Simulation summary

FeCo3 (space group Cmmm) (+0.75% uniaxial strain along [001]) was studied in PBEsol, where its unit cell dimension a equals 4.957 Å, its unit-cell parameter b equals 6.938 Å, its lattice constant c equals 2.499 Å, its ρ equals 8.988 g/cm³, its average nearest-neighbor distance equals 2.471 Å and its smallest first-neighbour distance of iron equals 2.471 Å.
Within PBE, CdSb (space group Pbca) is found to have a unit cell dimension a of 6.591 Å, a unit-cell parameter b of 8.422 Å, a lattice constant c of 8.721 Å, a ρ of 6.426 g/cm³, an average nearest-neighbor distance of 2.855 Å and a shortest interatomic distance involving Cd of 2.855 Å. In the lab, it shows a = 6.471, b = 8.253, c = 8.526 Å (quoted from Almin, on the paper's own axes) and a density of 6.66 g/cm³.
Mo2STe3 (space group Imm2) was studied in r2SCAN+rVV10, where its unit cell dimension a equals 3.443 Å, its unit-cell parameter b equals 28.29 Å, its lattice constant c equals 5.937 Å, its ρ equals 6.970 g/cm³, its average nearest-neighbor distance equals 2.617 Å and its smallest first-neighbour distance of tellurium equals 2.699 Å.
Within PBEsol, TiZrBa2O6 (space group P4mm) (biaxial ε∥ = -2%, (110) plane) is found to have a unit cell dimension a of 5.711 Å, a lattice constant c of 4.085 Å, a ρ of 6.358 g/cm³, an average nearest-neighbor distance of 2.116 Å, a smallest first-neighbour distance of titanium of 1.817 Å and a distance from Ti to its farthest first-shell neighbor of 2.000 Å.
Within PBEsol, Sn2CdBa (space group Amm2) is found to have a unit cell dimension a of 4.418 Å, a unit-cell parameter b of 4.496 Å, a lattice constant c of 13.33 Å, a ρ of 6.112 g/cm³ and an average nearest-neighbor distance of 3.097 Å.
Within PBE, Sr2TiNbSe6 (space group P4/mmm) is found to have a unit cell dimension a of 5.083 Å, a lattice constant c of 10.10 Å, a ρ of 5.029 g/cm³ and an average nearest-neighbor distance of 2.713 Å.
Within PBE+D3(BJ), MoWS2Se2 (space group P-6m2) (external pressure of 8 GPa) is found to have a unit cell dimension a of 3.145 Å, a lattice constant c of 11.72 Å, a ρ of 8.296 g/cm³, an average nearest-neighbor distance of 2.444 Å, a smallest first-neighbour distance of selenium of 2.502 Å and a distance from Se to its farthest first-shell neighbor of 2.502 Å.
Li2CdSiSe4 (space group I-4) (+2.4% biaxial strain in the (001) plane) was studied in PBEsol, where its unit cell dimension a equals 6.053 Å, its lattice constant c equals 10.61 Å, its ρ equals 4.016 g/cm³, its average nearest-neighbor distance equals 2.407 Å, its smallest first-neighbour distance of selenium equals 2.289 Å and its distance from Se to its farthest first-shell neighbor equals 2.664 Å.